First-principles data

With HSE06, we obtain for Na3As-type Na3P a calculated band-gap energy of 1.13 eV.
With r²SCAN+rVV10, we obtain for K2MnBr6 (I4/m) a total magnetic moment per atom of 0.00 μB per atom.
Calculations on Cs4NaAu5 (Amm2) with r²SCAN yield a calculated band-gap energy of 0.40 eV.
With PBE+U, we obtain for Co2Fe3AlO8 (R3m) a ρ of 4.85 g/cc.
Calculations on Cs2Mn3Cl8 (C2/m) with r²SCAN+U+rVV10 yield a shear modulus μ of 6 GPa and an elastic modulus of 17 GPa.
Calculations on ReC4N3 (R-3c) with r²SCAN yield an enthalpy of formation of 0.95 eV atom⁻¹.
Calculations on MnSnTe5 (I-4) with r²SCAN+rVV10 yield an incompressibility of 21 GPa.
Calculations on SrGa2Se4 (Cccm) with HSE06 yield a calculated direct band gap of 2.90 eV.
Calculations on La2MnVO6 (P2_1/c) with r²SCAN yield a total magnetic moment per atom of 0.60 μB per atom.
Calculations on Dion–Jacobson RbPrTa2O7 (P4/mmm) with r²SCAN yield a ρ of 6.92 g/cc and an energy relative to competing phases of 30 meV atom⁻¹.
With r²SCAN, we obtain for β-Li3TaO4 a r2SCAN electronic dielectric constant of 3.55.
With r²SCAN+U, we obtain for FeO(OH) (Pmn2_1) a shear modulus μ of 95 GPa and an elastic modulus of 237 GPa.
Calculations on Ta2NbAu (P42/mmc) with r²SCAN (remark: the magnetic order is undecided) yield a total magnetic moment per atom of 0.09 μB per atom.
With r²SCAN+rVV10, we obtain for Na2SrBi2O5 (P1) a cell volume per atom of 16.3 Å³/atom.
Calculations on Y8P3I8 (R-3m) with PBE yield an enthalpy of formation of -1.43 eV atom⁻¹.
Calculations on TcMn2 (Cmcm) with r²SCAN yield a cell volume per atom of 14.0 Å³/atom.
With r²SCAN, we obtain for KCuMnSe2 (Cccm) an enthalpy of formation of -0.94 eV atom⁻¹.
With r²SCAN, we obtain for Sc3CoC4 (Immm) a ρ of 4.55 g/cc, an energy relative to competing phases of -50 meV atom⁻¹, an E_coh of 6.44 eV atom⁻¹ and a density of states at the Fermi level of 0.35 per eV per atom.
Calculations on Rh2TeBr4Cl (P-1) with r²SCAN+D4 yield a calculated band-gap energy of 0.92 eV.
Calculations on Lu5Mg24 (I-43m) with r²SCAN yield a cell volume per atom of 23.7 Å³/atom.
With PBE, we obtain for rocksalt SnS (Fm-3m) a cell volume per atom of 25.0 Å³/atom. In the lab, SnS (Fm-3m) shows a volume of 24.39 Å³/atom (diffraction).
With r²SCAN+D4, we obtain for (C4H8O2)(C2I2) (C2/m) a ρ of 2.58 g/cc and an energy relative to competing phases of 387 meV atom⁻¹.
With r²SCAN+rVV10, we obtain for TiSnF8 (P2/c) a ρ of 3.97 g/cc and an E_coh of 4.68 eV atom⁻¹.
Calculations on BaGe2As2 (P4_2mc) with r²SCAN+rVV10 yield a cell volume per atom of 26.5 Å³/atom. Measurements on it find a volume of 26.26 Å³/atom (diffraction).